Computed values

Calculations on CoNiSi4 (101) in P4/mmm (12.3 Å thick film) with PBE yield a near-Fermi-level density of states (DOS, window half-width ≈ 0.2 eV) of 0.263 states/eV per atom. Calculations on a sheet of Hf3SSe5 in Cm (3 layers) with r²SCAN+D3(BJ) yield a cleaving energy of 0.36 J m⁻². With LDA, we obtain for orthorhombic calcium zirconium trioxide (remark: doubtful: it includes the strain energy of another functional's geometry) a formation enthalpy of -3.80 eV per atom. Experiment gives it a formation enthalpy of -1776 kJ/mol (powder, 298.15 K, hydrofluoric acid solution calorimetry). With r2SCAN, we obtain for Ga_In in Zr2InC MAX phase in P6_3/mmc (1 out of 8) a near-Fermi-level density of states (DOS, window half-width ≈ 0.4 eV) of 0.303 states/eV per atom. With LDA, we obtain for Fe_Ti in titanium monohydride in Fm-3m (1 out of 16) a near-Fermi-level density of states (DOS, window half-width ≈ 0.4 eV) of 0.841 states/eV per atom, a spin polarisation in the vicinity of the Fermi level of -4.67 %, a total spin moment per cell of 0.890 μ_B and a maximum site-projected spin moment of 1.889 μ_B. Calculations on neutral V_C in Hf2CN in R-3m (supercell size: 28 atoms, reference: pure elements) with PW91 (remark: doubtful: it includes the strain energy of another functional's geometry) yield an energy of formation of 2.14 eV. Calculations on Si2CGe in P3m1 with PBE yield a length of lattice vector a of 3.486 Å, a unit-cell parameter c of 11.80 Å, a D_calc of 3.765 g cm⁻³, an average nearest-neighbor distance of 2.069 Å and a minimum atomic pair distance r_min of 1.903 Å. Calculations on In3Ga2As2Sb3 in Cm with PBE+D3(BJ) yield a theoretical HOMO-LUMO energy gap ΔEHL of 0.000 eV. With LDA, we obtain for zinc tin trioxide in C2/m a length of lattice vector a of 12.73 Å, a cell parameter along the b axis of 3.216 Å, a unit-cell parameter c of 5.984 Å, a D_calc of 6.485 g cm⁻³, an average nearest-neighbor distance of 1.939 Å and an angle β between the conventional lattice vectors a and c of 103.9 °. Calculations on Au_Cd in a sheet of cadmium dibromide (1 out of 12) with PBE yield a conduction band minimum below the vacuum level of 5.78 eV. Calculations on hexagonal gadolinium sesquioxide in P-3m1 with PBE yield a maximum site-projected spin moment of 6.884 μ_B. With LDA, we obtain for MgZnSn2O6 in R3 a length of lattice vector a of 5.247 Å and a unit-cell parameter c of 13.93 Å. With PBE+D3(BJ), we obtain for I_Se (site 1 of 4) in Hf3ZrSe8 in P-3m1 (4.17% I-doped) (remark: doubtful: the moment doesn't fit the electron count, so bands are partly filled on this k-mesh) a theoretical HOMO-LUMO energy gap ΔEHL of 0.000 eV. With r2SCAN, we obtain for Zn_In (4-fold site) in In2GaAlO6 in Cm (1 out of 6) a theoretical widest DOS gap near the Fermi level EF of 2.300 eV and a theoretical HOMO-LUMO energy gap ΔEHL of 0.050 eV. Calculations on a neutral Al-on-P antisite in zinc-blende AlP in F-43m (54-atom cell) with PBE yield a mean radial shift ⟨Δr⟩ of the defect's first neighbours (negative if inward) of 0.151 Å and a displacement d_max of the most displaced host atom of 0.151 Å. With PBEsol, we obtain for Li2NbBiO6 (11-20) in R-3 (10.4 Å thick film) a conduction band minimum below the vacuum level of 6.20 eV. With PBEsol, we obtain for Ga5AsSb4 in Cm a Debye temperature from elastic constants of 265.7 K. Calculations on a sheet of In3AlGa2Se4Te2 with PBE+SOC (remark: doubtful: it includes the strain energy of another functional's geometry) yield a mixing enthalpy ΔH_mix with respect to In3Ga3Se4Te2 and In3Al3Se4Te2 in the same 2D structure of -2.185 meV/atom. With LAK, we obtain for Zn_Cu in wurtzite copper monoiodide in P6_3mc (1 out of 18) (remark: doubtful: it includes the strain energy of another functional's geometry) an energy of substitution of 0.95 eV. Calculations on the (010) surface of brookite TiO2 in Pbca (9.2 Å film) with PBEsol yield an ionization potential of 7.92 eV. In experiments on TiO2 (anatase, I41/amd), the ionisation energy is 7.3 eV (valence band maximum relative to vacuum). With revPBE+D3, we obtain for a nanosheet of diindium trisulfide in R-3m (1L) an ionization potential of 6.73 eV. With LAK, we obtain for half-Heusler ScAuSn (110) (20.7 Å thick film) an E_vac − EF of 4.05 eV. With PBE+D3(BJ), we obtain for Ga8Se7S in P3m1 a formation enthalpy of -0.58 eV per atom. Calculations on P_Se in ZrTiS3Se in P3m1 (1 out of 4) with HSE06 (remark: doubtful) yield a theoretical widest DOS gap near the Fermi level EF of 0.395 eV, a total spin moment per cell of 0.000 μ_B and a maximum site-projected spin moment of 0.000 μ_B. With r2SCAN, we obtain for Hg2ZnCdTe4 in I-42m (remark: doubtful: it includes the strain energy of another functional's geometry) a formation enthalpy of -0.39 eV per atom. With r2SCAN, we obtain for In3Al2P2As3 in Cm a volume of 25.0 Å³/atom. Calculations on Ga2AlNAs2 (100) in Imm2 (7.4 Å thick film) with PBE (remark: doubtful: it includes the strain energy of another functional's geometry) yield a surface energy γ of 0.52 J m⁻². Calculations on Cd3Se2Te in P3m1 with bond-order (force field) yield a volume of 29.5 Å³/atom. With PBE, we obtain for Tl6NbAsSe8 in P-43m an effective mass of electrons of 0.38 mₑ. Calculations on C_N (site 3 of 4) in Y6ScAlN8 in C2/m (12.5% C-doped) with r2SCAN yield a total spin moment per cell of 1 μ_B and a maximum site-projected spin moment of 0.317 μ_B. With r2SCAN, we obtain for neutral Sn_Se (site 3 of 3) in SnPtSSe3 in P3m1 (24 atoms per supercell) a near-Fermi-level density of states (DOS, window half-width ≈ 0.4 eV) of 0.292 states/eV per atom. Calculations on YSc2N3 (010) in Immm (9.4 Å thick film) with revPBE yield a theoretical energy gap of 0.18 eV.